Simulation summary

- TaSe$_2$, 2D form: DFT (PBEsol) work function 5.43 eV
- Ga$_2$AlAs$_3$ [I-4m2], neutral Cu interstitial defect, (001)-oriented, in-plane biaxial strain of +1%, supercell size 30 atoms: DFT (PBE) largest shift of a host atom 0.099 Å
- AgCuIn$_4$ [I422], Ge incorporated on the In sublattice, with 25% germanium: DFT (PBEsol) density of states within about 0.4 eV of the Fermi level 0.335 states/eV per atom
- B4 ZnO, (10-10) slab, film 11.4 angstroms in thickness: HSE06@PBE electron affinity 4.85 eV; vs experiment: electron affinity 4.6 eV (single crystal, (10-10) face, sputtered and annealed, extrapolated to time zero after annealing, ARUPS)
- wurtzite MgTe, (10-10) slab, film 4.0 angstroms in thickness: DFT-LDA ionization energy 6.09 eV
- ZrTi2SnS8 [C2/m], Cl substituting for S (site 4 of 4), 6.25% Cl: PBE+D3(BJ) lattice constant a 23.42 Å, lattice constant b 3.508 Å, lattice constant c 6.177 Å, mean distance from the doped site to its 3 nearest neighbours 2.684 Å, change in volume per atom 1.183 %
- Ca$_2$ZnSn [Amm2], (010) slab, film 8.7 angstroms in thickness: DFT-LDA density of states within about 0.2 eV of the Fermi level 0.690 states/eV per atom
- HgAlInS$_2$Se$_2$ [C2], Sb incorporated on the Hg sublattice, 1-in-5 replacement: DFT (PBE) lattice constant a 8.308 Å, lattice constant b 11.13 Å, lattice constant c 5.763 Å, mean distance from the doped site to its 4 nearest neighbours 2.753 Å, change in volume per atom 1.929 %
- TaNbWP3 [Amm2]: r2SCAN meta-GGA volume 15.4 Å³ per atom
- PbSnSeS$_2$, 2D form: rev-vdW-DF2 energy of mixing from PbSnSe3 and PbSnS3 as such sheets 5.917 meV/atom
- Zn$_2$GaIn$_3$O$_8$ [R-3m]: DFT (PBE) (remark: doubtful) hole mass (harmonic mean over directions) 1.498 m_e
- Ga$_3$AlO$_6$ [Cm], neutral vacancy on the O sublattice (site 4 of 6), 30-atom simulation cell: DFT (PBEsol) mean outward shift of the defect site's first shell of neighbours -0.031 Å, largest shift of a host atom 0.353 Å
- CoNi [R-3m], (10-10) slab, film 4.9 angstroms in thickness: DFT (PBEsol) work function 4.76 eV
- AlGaMgO$_4$ [R3m], (11-20) slab, film 7.9 angstroms in thickness: BLYP ionization energy 5.51 eV
- zinc-blende GaSb [F-43m], Zn substituting for Ga, 1 in 16: DFT (PBE) substitution energy 0.27 eV
- Ti [Im-3m]: PET-OMat-S (machine-learned potential) volume 17.2 Å³ per atom; vs experiment: volume 17.68 Å³/atom (298 K, diffraction)
- SnSi$_3$CGe$_3$ [Cm]: DFT (PBEsol) (remark: doubtful) shear modulus (Hill average) 58.10 GPa, Young's modulus (Hill average) 143.1 GPa, Poisson's ratio (Hill average) 0.231, Vickers hardness (empirical estimate) 8.773 GPa, longitudinal speed of sound in a polycrystal 6.034 km/s, transverse speed of sound in a polycrystal 3.568 km/s
- Al$_2$AsP [Pmc2$_1$], (010) slab, film 13.6 angstroms in thickness: r2SCAN meta-GGA electron affinity 3.96 eV
- ScGe$_2$SbTe$_5$ [P3m1], neutral antisite Sb on the Sc sublattice, 36-site supercell, all Δμ = 0 relative to the elemental phases: r2SCAN+rVV10 formation energy 3.12 eV
- diamond-cubic Ge, (001) slab, hydrogen-terminated film, 9.9 Å thick: MS2 electron affinity 3.42 eV
- ScGaAl$_2$O$_6$ [R3], neutral vacancy on the Sc sublattice, 40-site supercell, all Δμ = 0 relative to the elemental phases: PET-OMat-S (machine-learned potential) formation energy 12.27 eV
- GaAl$_2$N$_3$ [Cm], neutral vacancy on the N sublattice (site 3 of 6), 36-atom simulation cell: DFT (PBE) mean outward shift of the defect site's first shell of neighbours -0.014 Å, largest shift of a host atom 0.042 Å
- TaMoS$_2$Se$_2$ [P3m1], neutral vacancy on the Ta sublattice, 24-atom simulation cell: PBE+D3(BJ) mean outward shift of the defect site's first shell of neighbours 0.026 Å, largest shift of a host atom 0.138 Å
- In$_8$Al$_2$P$_6$Sb$_3$As [Pm]: DFT-LDA formation energy -0.16 eV per atom
- GaBP2 [P3m1], (11-20) surface, 7.1 Å film: DFT (PBE) surface energy 0.45 J/m²
- Ag$_2$GeS$_3$ [Cmc2$_1$], (010) slab, film 10.4 angstroms in thickness: DFT (PBE) electron affinity 4.65 eV
- BP [R-3m], (11-20) slab, film 4.8 angstroms in thickness: DFT (PBE) work function 5.43 eV
- Pb2SSe [P4/mmm], (110) surface, 9.0 Å film: HSEsol computed band gap 1.05 eV; vs experiment: bulk PbS0.5Se0.5 (alloy, Fm-3m): band gap 0.33 eV (300 K)
- alpha′-Ag$_3$In [Pm-3m]: DFT (PBEsol) density of states within about 0.2 eV of the Fermi level 0.289 states/eV per atom, mean Fermi velocity 12.48 10⁵ m/s
- FePtNi2 [Pmmm]: vdW-DF-cx (remark: doubtful: it includes the strain energy of another functional's geometry) formation energy -0.07 eV per atom
- low-temperature Li$_3$AsO$_4$: HSE06@PBE computed widest gap near the Fermi level 6.485 eV, computed gap between filled and empty levels 6.485 eV
- Si$_4$Ge$_3$Sn [P3m1], Sb incorporated on the Si sublattice (next to 4 Si), 1-in-16 replacement: revPBE computed gap between filled and empty levels 0.000 eV